First-principles data

Crystal; Symmetry; System; observed; Functional; Volume [Å³ per atom]
ahrensite (iron orthosilicate); -; -; volume = 9.98 Å³/atom (296 K, diffraction); PET-OMat-S (machine-learned potential); 10.3
arsenopyrite iron arsenic sulfide; -; (100) biaxial strain, ε = +2%; unstrained FeAsS (P21/c): volume = 14.62 Å³/atom (diffraction); PET-MAD-S 1.6 (machine-learned potential); 14.7
beta-GaSe; P63/mmc; at 1 GPa; GaSe (P63/mmc) at ambient pressure: volume = 24.24 Å³/atom (diffraction); PBE+D3(BJ); 23.8
α-tin; -; -; volume = 34.19 Å³/atom (diffraction); PET-MAD-S 1.6 (machine-learned potential); 35.6